Task: estimate the vdW-DF3-opt1 result for cubic potassium tantalate.
Answer: calculated direct band gap 2.756 eV
Experimentally, KTaO3 (Pm-3m) has a smallest direct gap of 4.15 eV (295 K, spectroscopic ellipsometry).